DFT results

Calculations on Ge2SO3 [Cm] with r2SCAN+rVV10 yield an enthalpy of formation of -1.24 eV atom⁻¹.

With EAM (force field), we obtain for Zr5Ni3 [P4/mmm] (remark: without LO-TO splitting) an ω_max(Γ) of 223 cm⁻¹.

With r2SCAN meta-GGA, we obtain for ordered Ta0.25Nb0.75Mo [Pmmm] ([010] axis strained uniaxially by +0.8%) a distance from Mo to its farthest first-shell neighbor of 2.800 Å and a ⟨ε⊥⟩ of -0.277 %.

With DFT (PBEsol), we obtain for ordered Ge0.25Si0.75 [P-4m2] (under biaxial strain of -0.75% in the (001) plane) a volume per atom of 20.4 Å^3/atom.

With r2SCAN+rVV10, we obtain for orthorhombic GeS [Pnma] (-0.8% uniaxial strain along [001]) (remark: without LO-TO splitting) an ω_max(Γ) of 336 cm⁻¹.

With MACE-MPA-0 (machine-learned potential), we obtain for ordered ZnS0.75Te0.125Se0.125 [Pm] a Hill-averaged shear modulus GH of 29.12 GPa, a Young's modulus E in the Hill approximation of 75.71 GPa, a ν_VRH of 0.300, a longitudinal wave velocity of the polycrystalline aggregate of 4.812 km s⁻¹, a vt (polycrystal) of 2.572 km s⁻¹ and a Debye temperature derived from elastic moduli of 306.5 K.

With HSE06 hybrid DFT, we obtain for Sc3InN4 [Pmmm] (-1.2% biaxial strain in the (010) plane) a calculated Eg of 1.82 eV.

Calculations on LiBiF6 [P312] with HSE06 hybrid DFT yield a volume per atom of 13.6 Å^3/atom. In the lab, LiBiF6 (R-3) shows a volume of 13.55 Å³/atom (diffraction).